Ca2CdIn [P4/mmm, tetragonal]
functional: PBEsol
bulk modulus: 37 GPa

BaYF5 [P4/mmm, tetragonal], -0.75% biaxial strain in the (001) plane
functional: r2SCAN
remark: without LO-TO splitting
top optical phonon: 437 cm⁻¹

AgIn4AlSe8 [P-42m]
functional: CAM-B3LYP
volume: 29 Å³ per atom

A15 Mo3Pt
functional: LDA
volume: 15 Å³ per atom
observed: volume 15.50 Å³/atom (diffraction)

MgLiCuSnS4 [I-4, tetragonal], +3% biaxial strain in the (001) plane
functional: HSE06
remark: without LO-TO splitting
top optical phonon: 362 cm⁻¹

Y3CuZn2Al3 [P-62m, hexagonal]
functional: HSE06
computed band gap: 0.0 eV

Ba2HFI2 [P-4m2]
functional: r2SCAN
lattice constant a: 4.711 Å
lattice constant c: 7.890 Å
density: 5.200 g/cm³
mean distance to the nearest neighbour: 2.997 Å
shortest distance from F to its first shell of neighbours: 2.705 Å
longest distance from F to its first shell of neighbours: 2.705 Å

ordered CaOBr0.25Cl0.75 [Cm, monoclinic]
functional: r2SCAN+D3(BJ)
density: 2.867 g/cm³
mean distance to the nearest neighbour: 2.202 Å
lattice constant a: 18.02 Å
lattice constant b: 4.397 Å
lattice constant c: 6.192 Å
β of the conventional cell: 104.2 °

Na2BaP2 [I4/mmm, tetragonal]
functional: PBEsol
elastic constant C44: 27.05 GPa
Poisson's ratio (Hill average): 0.213
longitudinal speed of sound in a polycrystal: 4.709 km/s
transverse speed of sound in a polycrystal: 2.844 km/s
elastic Debye temperature: 323.2 K

Sr2YAgSe4 [P2/m, monoclinic]
functional: PBEsol
transverse speed of sound in a polycrystal: 2.153 km/s
elastic Debye temperature: 241.2 K

AlGaNAs [Pmc21]
functional: r2SCAN
volume: 16 Å³ per atom

1T-HfS2 [P-3m1]
functional: r2SCAN+D3(BJ)
volume: 22 Å³ per atom

Ag2CuNbTe4 [P-42m]
functional: r2SCAN
mean electron mass: 1.06 electron masses

Cs2ZnO2 [I4/mmm]
functional: PBEsol
elastic Debye temperature: 154.2 K

SrLa2Ga3 [P4/mmm, tetragonal]
functional: PBEsol
remark: without LO-TO splitting
top optical phonon: 135 cm⁻¹

Rh2Fe3 [I4/mmm, tetragonal]
functional: SOGGA
density of states within about 0.2 eV of the Fermi level: 0.996 states/eV per atom
spin polarisation near the Fermi level: -45.15 %
largest spin moment on one atom: 3.077 μB

Yb2Ag3RuSi4 [C222]
functional: PET-OMat-S (machine-learned potential)
bulk modulus: 117 GPa

MgScPt [Cmcm, orthorhombic], -4.5% biaxial strain in the (001) plane, other dimensions held
functional: HSE06
computed band gap: 0.0 eV

Ti2ZnGe3 [Amm2]
functional: LDA (VWN)
density of states within about 0.2 eV of the Fermi level: 0.520 states/eV per atom

BiInO3 [R3c]
functional: r2SCAN
remark: without LO-TO splitting
top optical phonon: 615 cm⁻¹

wurtzite BeO [P63mc, hexagonal], +1% biaxial strain in the (10-10) plane
functional: HSE06
computed smallest direct gap: 9.392 eV
observed: unstrained BeO (wurtzite, P63mc): band gap 10.63 eV (77 K, direct)

YZrIr2Ga [F222, orthorhombic]
functional: HISS
density of states within about 0.4 eV of the Fermi level: 0.470 states/eV per atom

Zr2TiS3H3I3 [Cm, monoclinic], on the lattice of Zr2TiS3H3Br3
functional: optPBE-vdW
computed band gap: 1.2 eV

WMo3N4 [Pmm2]
functional: PBEsol
remark: without LO-TO splitting
top optical phonon: 583 cm⁻¹

HfIrCoAl [F-43m]
functional: PET-OMat-S (machine-learned potential)
volume: 15 Å³ per atom

GdTaO4 [P2/c], +4.5% shear strain between [010] and [100]
functional: OFR2
computed band gap: 3.7 eV

Sr3Al [P4/mmm]
functional: PBEsol
remark: without LO-TO splitting
top optical phonon: 182 cm⁻¹

Zr2VAuN [P4/mmm, tetragonal]
functional: MACE-MPA-0 (machine-learned potential)
volume: 16 Å³ per atom

Cu2ZnPbSe4 [I-4, tetragonal], at 6 GPa
functional: r2SCAN
lattice constant a: 5.602 Å
lattice constant c: 11.22 Å
density: 6.748 g/cm³
mean distance to the nearest neighbour: 2.385 Å
shortest distance from Se to its first shell of neighbours: 2.335 Å
longest distance from Se to its first shell of neighbours: 2.655 Å

NaBaAgSnTeS3 [P1, triclinic]
functional: PBEsol
transverse speed of sound in a polycrystal: 1.612 km/s
elastic Debye temperature: 179.5 K

TiPd [P4/nmm, tetragonal]
functional: r2SCAN
density: 8.159 g/cm³
mean distance to the nearest neighbour: 2.610 Å
lattice constant a: 3.224 Å
lattice constant c: 6.042 Å
mean distance from the Pd site to its 12 nearest neighbours: 2.864 Å

LiTiPtAl [F-43m, cubic], on the lattice of LiTiPtIn
functional: HSE06
computed band gap: 1.5 eV